Simulation summary

crystal & space group & system & theory & remark & result & measured \\
\hline
Co2B & I4/mcm & at 8 GPa & HSE12s & doubtful: it relaxed to a cell whose proportions differ from the given one's by over 8% & density of states N(E) averaged over approximately E$_F$ ± 0.2 eV 0.221 states/eV per atom; spin polarization P close to the Fermi level -23.35 %; largest on-site spin moment 1.997 Bohr magnetons & Co2B (tetragonal CuAl2-type, I4/mcm) at ambient pressure: ordered moment 0.8 μB (for Co) \\
MgSc3Pt2 & P4/mmm & - & optB88-vdW & - & density of states N(E) averaged over approximately E$_F$ ± 0.2 eV 0.760 states/eV per atom & - \\
Mn2CoGe & F-43m & - & DFT-HSE06 & doubtful: the run may have ended in a false, metastable or unconverged electronic or spin state & density of states N(E) averaged over approximately E$_F$ ± 0.2 eV 0.164 states/eV per atom; spin polarization P close to the Fermi level 65.78 %; largest on-site spin moment 3.984 Bohr magnetons & - \\
Al$_5$N$_2$PAs$_2$ & R3m & - & DFT-PBEsol & - & density of states N(E) averaged over approximately E$_F$ ± 0.2 eV 0.085 states/eV per atom & - \\
YOsGe$_3$ & I4mm & - & DFT-r2SCAN & - & density of states N(E) averaged over approximately E$_F$ ± 0.2 eV 0.340 states/eV per atom & - \\
TiTe2 & P63/mmc & - & r2SCAN+rVV10+SOC & - & density of states N(E) averaged over approximately E$_F$ ± 0.2 eV 0.576 states/eV per atom & - \\
TiPd3Au2 & Cmmm & - & BEEF-vdW & - & density of states N(E) averaged over approximately E$_F$ ± 0.2 eV 0.487 states/eV per atom & - \\
β-PdCu & - & - & DFT-r2SCAN & - & density of states N(E) averaged over approximately E$_F$ ± 0.2 eV 0.839 states/eV per atom; Fermi velocity averaged over the Fermi surface 3.410 10⁵ m/s; unscreened plasma energy averaged over polarisation directions 5.970 eV; ρ$_{0λ}$ averaged over transport directions 9.700 10⁻¹⁶ Ω m² & - \\
TiIrCuAl$_6$ & P4mm & - & MS-PBEl & - & density of states N(E) averaged over approximately E$_F$ ± 0.2 eV 0.399 states/eV per atom & - \\
HfRuCoAl & F$\bar{4}$3m & - & optB86b-vdW & - & density of states N(E) averaged over approximately E$_F$ ± 0.2 eV 0.113 states/eV per atom & - \\
Y$_4$AsP$_2$Se & P2/m & +1.5% (001) biaxial strain & rVV10 & - & density of states N(E) averaged over approximately E$_F$ ± 0.2 eV 0.233 states/eV per atom; E$_{strained}$ − E$_{unstrained}$ 4.899 meV atom⁻¹; ⟨σ$_∥$⟩ (tension positive) 2.164 GPa & - \\
HfMoP & P-62m & - & DFT (LDA) & - & density of states N(E) averaged over approximately E$_F$ ± 0.2 eV 0.388 states/eV per atom & - \\
TiNb$_6$Ga & Amm2 & - & DFT-r2SCAN & - & density of states N(E) averaged over approximately E$_F$ ± 0.2 eV 1.067 states/eV per atom & - \\
Cu$_5$Ge & R32 & +2.4% (0001) biaxial strain, out-of-plane dimension fixed & r2SCAN-L & - & density of states N(E) averaged over approximately E$_F$ ± 0.2 eV 0.307 states/eV per atom; E$_{strained}$ − E$_{unstrained}$ 12.31 meV atom⁻¹; ⟨σ$_∥$⟩ (tension positive) 6.479 GPa & - \\
beta-TiBr3 & P63/mcm & - & r2SCAN+D3(BJ) & doubtful: the k-mesh, or the interpolation on it, may be too coarse & density of states N(E) averaged over approximately E$_F$ ± 0.2 eV 0.830 states/eV per atom; spin polarization P close to the Fermi level 60.38 %; largest on-site spin moment 0.146 Bohr magnetons & - \\
Al$_5$N$_2$P$_2$As & R3m & -3% uniaxial deformation along [1$\bar{1}$00], cell otherwise fixed & DFT (LDA) & - & density of states N(E) averaged over approximately E$_F$ ± 0.2 eV 0.075 states/eV per atom & - \\